Within PBEsol, ZnGeAsP (I212121) (temperature: 300) is found to have a c-axis lattice thermal conductivity at room temperature (BTE, PBEsol) of 19.43 W/(m K).
Within r²SCAN+U, manganese tellurite (MnTeO3) (#62) is found to have a shear modulus G of 45 GPa and a Young's modulus (Y) of 114 GPa.
Within r²SCAN, spinel MgY2Se4 is found to have a bulk modulus K of 56 GPa.
IrVHf (#74) was studied in the Boltzmann equation for a metal (on r²SCAN's electron-phonon coupling, with PBEsol's spin-orbit correction), where its electron λ_mfp (300 K, r2SCAN, any SOC correction applied) equals 5.0 nm, its intrinsic (phonon-limited) resistivity ρ at room temperature equals 29.11 μΩ·cm, its r2SCAN square-wire resistivity ρ (w = 8 nm, T = 300 K, any SOC correction included) equals 36.9 μΩ·cm, its Drude momentum relaxation time of electrons at room temperature in r2SCAN, with any spin-orbit coupling correction included equals 11.4 fs, its ρ_max/ρ_min over directions (r2SCAN, SOC-corrected where applicable) equals 1.55 and its r2SCAN electron-phonon resistivity at room temperature in the lowest-resistivity direction, including any SOC correction equals 25.36 μΩ·cm.
Within HSE06, wurtz-stannite CdLi2GeO4 is found to have an atomic volume of 11.7 Å3/atom. As measured, it has a volume of 11.65 Å³/atom (diffraction).
AlFeMn (#194) was studied in r²SCAN, where its largest site-resolved magnetic moment equals 3.48 Bohr magnetons, its μ_0M_s equals 1.73 T, its abs((N_↑ − N_↓)/(N_↑ + N_↓)) at EF equals 40 % and its energy by which FM order is favored over the best competing order equals 27 meV per magnetic atom.
ZrS3 (P21/m) was studied in r²SCAN+rVV10, where its atomic volume equals 20.9 Å3/atom.
Within r²SCAN+U, VMnCuO4 (#63) is found to have an enthalpy of formation of -1.93 eV atom⁻¹.
Within r²SCAN, the (1 0 1) Zn5Sr surface (#62) is found to have a workfunction of 3.06 eV.
Within r²SCAN, Ca3YPt4 (Pm) is found to have an electron-phonon resistivity at 300 K of 11.8 μΩ·cm.
Within strained cells' levels (r²SCAN, without spin-orbit coupling), cadmium thiogermanate (Cd4GeS6) (#9) is found to have an electron DP constant of 1.6 eV.
Within r²SCAN, CrMg3N4 (#31) is found to have a mass density of 3.14 g/cc, a ΔE vs. competing phases of -48 meV/atom and a cohesive energy of 4.35 eV atom⁻¹.
Within r²SCAN+rVV10, Li3Cd8 (R-3m) is found to have a bulk modulus K of 52 GPa.
Ba3O2Cl (#164) was studied in r²SCAN, where its ρph(300 K) along the best-conducting direction (r2SCAN) equals 46.10 μΩ·cm, its resistivity ratio of the least conductive to the most conductive direction at the r2SCAN level equals 3.93, its phonon-limited resistivity at 77 K from the Ziman formula (r2SCAN) equals 10.07 μΩ·cm, its phonon-limited temperature coefficient of resistivity α (r2SCAN, 300 K) equals 0.362 % per K, its τ_Drude (300 K, r2SCAN) equals 8.4 fs and its Drude plasma frequency calculated with r2SCAN equals 3.07 eV.
ordered ZnTe0.8S0.2 (#44) was studied in r²SCAN's bands fitted to HSE06's (with spin-orbit coupling), where its Eg of the adopted band structure in HSE06 with spin-orbit interaction equals 1.76 eV.
Zn2MgS3 (#36) (temperature: 300) was studied in HSE06, where its c-axis lattice thermal conductivity at room temperature from the Boltzmann transport equation with HSE06 equals 16.65 W/(m K).
Zr2O(AsO4)2 (C2/m) was studied in DD-r²SCANH with spin-orbit coupling, where its bandgap difference (lowest direct − fundamental, DD-r2SCANH) equals 0.12 eV.
the (1 0 0) Sc4AsS3 surface (#139) was studied in r²SCAN, where its surface energy equals 0.64 J m⁻².
Ti2CN (#74) was studied in r²SCAN, where its magnetic moment per atom equals 0.00 μB per atom.
VCaP2O7 (#2) was studied in r²SCAN+U, where its r2SCAN+U BTE phonon MFP at 50% thermal conductivity accumulation at room temperature equals 8.8 nm and its four-phonon scattering fraction for heat-carrying modes at room temperature from the Boltzmann transport equation with r2SCAN+U equals 13.8 %.
Within r²SCAN with independent particles and HSE06's gap, at 589 nm, pseudowollastonite-type strontium metasilicate (gap: HSE06, wavelength: 589, thickness: 500) is found to have a real part of the refractive index at 589 nm (provided the direct gap exceeds the photon energy) of 1.62 and a refractive-index anisotropy Δn at 589 nm (when below the direct energy gap) of 0.027.
GaScO3 (#33) was studied in r²SCAN+rVV10, an upper bound, where its E_nonpolar − E_polar equals 93.7 meV/atom and its energy barrier for polarization reversal equals 188.4 meV/atom.
Within r²SCAN+rVV10, the (1 0 3) HgTm2 surface (#139) is found to have a workfunction of 3.67 eV.
Ga2CuAsS2 (#119) (wavelength: 355, thickness: 2000, diameter: 50, bias: 3, gap: HSE06, bands: hse06) was studied in AMSET (on HSE06's bands), where its electron mobility in the photodiode equals 845.5 cm² V⁻¹ s⁻¹ and its hole mobility in the photodiode equals 119.9 cm² V⁻¹ s⁻¹.
The (111) surface of VFe2AlB4 (Pmmm) was studied in r²SCAN, where its workfunction equals 4.78 eV.
HfSc2Se4 (#65) was studied in Meep, on r²SCAN, where its extinction ratio of the wire grid at 248 nm equals 40.9 dB and its TM transmittance of the wire-grid polarizer at 248 nm equals 42 %.
Within anisotropic Eliashberg theory in r²SCAN, CuNi2Si4 (#166) is found to have an anisotropic Eliashberg Tc with the r2SCAN functional (incl. SOC correction, if any) of 0.1 K.
Within G0W0 from r²SCAN, FeSi2 (Cmce) (start: r²SCAN) is found to have a minimum direct G0W0 band gap (r2SCAN starting point) of 1.20 eV and an offset of the smallest direct gap above the band gap in G0W0 starting from r2SCAN of 0.01 eV. Measurements on it find a smallest direct gap of 0.87 eV (β, 298 K, optical measurements).
Ta2W2O11 (R-3m) was studied in BSE on r²SCAN, where its X-ray linear dichroism (XLD) at the oxygen K edge equals 0.56 Mb and its energy of the first O K-edge peak below the conduction band minimum (BSE) equals 0.4 eV.
Within r²SCAN, Sn2Pd9Ta (#123) is found to have an enthalpy of formation of -0.46 eV atom⁻¹.
Within r²SCAN, AgRu5Sc6 (#164) is found to have an enthalpy of formation of -0.55 eV atom⁻¹.
imiterite (Ag2HgS2) (P21/c) was studied in r²SCAN+rVV10, where its mass density equals 7.88 g/cc, its ΔE vs. competing phases equals -4 meV/atom and its cohesive energy equals 2.81 eV atom⁻¹. Measurements on it find a density of 7.846 g/cm³ (imiterite, calculated from cell, X-ray).